Compound & Space group & System & Functional & Remark & Result & measured \\
\hline
Sc4MoAl3 & I4/mmm & neutral Al vacancy (8-fold site), 32-atom cell & r²SCAN & - & density of states within about 0.4 eV of the Fermi energy 0.609 states/eV per atom & - \\
Fe$_2$CoSn$_3$ intermetallic & No. 65 & substitutional Pt on the Co site ($\mathrm{Pt_{Co}}$), 1 in 6 & optPBE-vdW & doubtful: it includes the strain energy of another functional's geometry & substitution energy E$_{sub}$ -0.35 eV & - \\
Rb$_2$TeBr$_4$I$_2$ & No. 87 & - & HSE & - & average volume per atom 40.7 Å³/atom & - \\
lithium oxide LiO & No. 136 & neutral Li vacancy defect ($\mathrm{Vac_{Li}}$), 32-atom cell & PBEsol0 & - & theoretical widest band gap in the vicinity of the Fermi level 3.741 eV; theoretical E$_{gap}$ (HOMO-LUMO) 2.069 eV; M$_{tot}$ per cell 1 μ_B; largest atomic spin magnetic moment 0.347 μ_B & undoped LiO (P63/mmc): optical gap = 3.0 eV (powder, 295 K, UV/Vis diffuse reflectance) \\
cubic Nb$_3$Sn & - & substitutional Li on the Nb site ($\mathrm{Li_{Nb}}$), 1 in 24 & r²SCAN & - & lattice parameter a 5.299 Å; average bond length at the dopant site (14 nearest neighbors) 3.109 Å; relative change in volume per atom -0.300 % & - \\
Pd5InGe & P4/mmm & neutral Ge vacancy, 28-atom cell & r²SCAN & - & mean radial shift ⟨Δr⟩ of the defect's first neighbours (negative if inward) -0.069 Å; maximum host-atom displacement 0.070 Å & - \\
Mg2CuInS4 & I-42m & (100) surface, 8.4 Å film & r2SCAN+D4 & doubtful: it includes the strain energy of another functional's geometry & surface energy per unit area 1.34 J m-2 & - \\
ordered V$_6$Mo$_{0.5}$W$_{0.5}$ & No. 2 & - & LDA & doubtful: it includes the strain energy of another functional's geometry & V$_6$Mo–V$_6$W mixing energy (C2/m endmembers as reference) 0.028 meV per atom & - \\
YFe2Ge2 & I4/mmm & (100) surface, 3.9 Å film & HISS & doubtful & WF 4.40 eV & - \\
potassium oxide KO & No. 64 & (110) surface, 9.6 Å film & PBEsol+D3(BJ) & doubtful: it includes the strain energy of another functional's geometry & surface energy per unit area 0.57 J m-2 & - \\
Rh$_3$BSn & No. 140 & - & PET-OMAD-S (machine-learned potential) & - & average volume per atom 13.7 Å³/atom & - \\
ZrCl$_2$I$_2$ & No. 13 & neutral Cu interstitial defect ($\mathrm{Cu_{i}}$), 30-atom cell & rVV10 & doubtful & M$_{tot}$ per cell 1 μ_B & - \\
CaAgAsO$_4$ & No. 82 & (100) surface, 5.6 Å film & vdW-DF2 & - & theoretical E$_g$ (direct) 2.656 eV & - \\
lanthanum bismuth indium oxide LaBiIn$_2$O$_6$ & No. 31 & - & r²SCAN & - & E$_{form}$ -2.20 eV/atom & - \\
SrAcO2I & I4mm & Br substituting for I, 1 in 5 & HSE & - & theoretical widest band gap in the vicinity of the Fermi level 4.244 eV; theoretical E$_{gap}$ (HOMO-LUMO) 4.244 eV & - \\
TiSi$_3$TaC$_5$ & No. 156 & substitutional N on the C site ($\mathrm{N_{C}}$) (site 2 of 5), 1 in 20 & GGA-PBEsol & - & density of states within about 0.4 eV of the Fermi energy 0.187 states/eV per atom & - \\
In3GaAl2P6 & Pm & neutral P vacancy (site 6 of 6), 24-atom cell, from the pure elements & revTPSS & doubtful: it includes the strain energy of another functional's geometry & formation energy E$_f$ 3.43 eV & - \\
lanthanum tungsten oxide La$_2$W$_3$O$_{12}$ & No. 15 & substitutional Cu on the W site ($\mathrm{Cu_{W}}$) (4-fold site), 1 in 6 & HSEsol & doubtful: the cell isn't fully relaxed & theoretical widest band gap in the vicinity of the Fermi level 3.438 eV; theoretical E$_{gap}$ (HOMO-LUMO) 3.438 eV; M$_{tot}$ per cell 1 μ_B; largest atomic spin magnetic moment 0.711 μ_B & - \\
Bi$_3$Sb$_2$S & No. 12 & - & r²SCAN & - & incompressibility 59 GPa & - \\
1T-TaS$_2$ & No. 164 & substitutional Zn on the Ta site ($\mathrm{Zn_{Ta}}$), 25% Zn & r2SCAN+D3(BJ) & - & lattice parameter a 3.455 Å; lattice parameter c 5.780 Å; average bond length at the dopant site (6 nearest neighbors) 2.485 Å; relative change in volume per atom 3.124 % & - \\
Ta$_4$Mo intermetallic & - & slab cut parallel to the (001) plane, about 8 Å thick ({100} on the underlying cubic axes) & r²SCAN & - & theoretical band-gap energy 0.00 eV & - \\
cotunnite-type SnCl$_2$ & - & substitutional Bi on the Sn site ($\mathrm{Bi_{Sn}}$), 12.5% Bi & r2SCAN+rVV10 & - & lattice parameter a 7.887 Å; cell length b 4.441 Å; lattice parameter c 9.236 Å; average bond length at the dopant site (7 nearest neighbors) 3.142 Å; relative change in volume per atom 3.454 % & - \\
Pt$_4$AuCu intermetallic & No. 123 & (110) surface, 3.9 Å film & r²SCAN & - & density of states within about 0.2 eV of the Fermi energy 1.525 states/eV per atom & - \\
Au$_8$Ag$_3$Ga$_2$ intermetallic & No. 65 & (110) surface, 7.0 Å film & r²SCAN & - & average nearest-neighbor distance 2.633 Å; film thickness measured between the outermost atomic centers 5.397 Å; minimum atomic pair distance r$_{min}$ 2.489 Å & - \\